As measured, AlN (P63mc) has a volume of 10.43 Å³/atom (diffraction). According to r2SCAN, wurtzite AlN has an atomic volume of 10.4 A^3/atom.
At the PBE level, FeNiZnSn in P4mm, tetragonal shows an atomic volume of 14.5 A^3/atom.
According to PBE, Mg2SO in P4/mmm, tetragonal has an atomic volume of 14.4 A^3/atom.
According to PET-OMAD-S (machine-learned potential), Nb6BC3 in Amm2, orthorhombic has an atomic volume of 11.9 A^3/atom.
At the GFN1-xTB (tight binding) level, Nb2W2S5TeSe2 in Pm, monoclinic (remark: doubtful: it relaxed to a cell whose proportions differ from the given one's by over 8%) shows an atomic volume of 17.3 A^3/atom.
According to PBE, Pd12Zr2GeSi3 in P-6, hexagonal has an atomic volume of 15.5 A^3/atom.
Experimentally, AgGaS2 (I-42d) has a volume of 21.30 Å³/atom (diffraction). According to PBE, chalcopyrite AgGaS2 in I-42d has an atomic volume of 22.1 A^3/atom.
At the PBEsol level, Zr4Co4BiSb3 in P-43m, cubic shows an atomic volume of 18.5 A^3/atom.
In the lab, Cs2Se3 (Cmc21) shows a volume of 37.86 Å³/atom (diffraction). At the PET-OMAD-S (machine-learned potential) level, Cs2Se3 in Cmc21, orthorhombic shows an atomic volume of 35.8 A^3/atom.
According to PW91, MgZnO2 in Cmmm, orthorhombic has an atomic volume of 12.9 A^3/atom.
At the PBEsol level, La2S2Te in Fmmm shows an atomic volume of 29.0 A^3/atom.
At the SevenNet-l3i5 (machine-learned potential) level, HfNbTa4Si12 in I222 shows an atomic volume of 14.9 A^3/atom.
According to optB86b-vdW, Mo2WC3 in R32, rhombohedral has an atomic volume of 10.4 A^3/atom.
According to PBEsol, TiNb2N3 in Cmcm, orthorhombic has an atomic volume of 10.1 A^3/atom.
In the lab, RbCdCl3 (Pnma) shows a volume of 26.90 Å³/atom (diffraction). According to LDA, RbCdCl3 in Pm-3m has an atomic volume of 26.4 A^3/atom.
According to PET-OMAD-S (machine-learned potential), HfZrTi2O8 in I-4, tetragonal has an atomic volume of 10.5 A^3/atom.
According to rigid-ion Morse (force field), SnGeSi2O8 in P-1, triclinic has an atomic volume of 9.5 A^3/atom.
According to PBEsol, CoPd in R-3m has an atomic volume of 12.7 A^3/atom.
At the LDA level, Cd2SeTe in P3m1 shows an atomic volume of 30.3 A^3/atom.
Measurements on TiSi2 (Fddd) find a volume of 14.14 Å³/atom (diffraction). At the PBE level, C49-TiSi2 shows an atomic volume of 14.5 A^3/atom.
At the MS2 level, K2NaSb in P63mc, hexagonal shows an atomic volume of 38.9 A^3/atom.
Measurements on CuZr2 (I4/mmm) find a volume of 19.33 Å³/atom (diffraction). At the EAM (force field) level, CuZr2 in I4/mmm, tetragonal shows an atomic volume of 19.8 A^3/atom.
According to MACE-MPA-0+D3(BJ) (machine-learned potential), NiGa2S4 in P-3m1, trigonal (remark: not the ground state) has an atomic volume of 18.8 A^3/atom.
According to SevenNet-l3i5 (machine-learned potential), cubic double perovskite Ba2ScTaO6 has an atomic volume of 14.4 A^3/atom.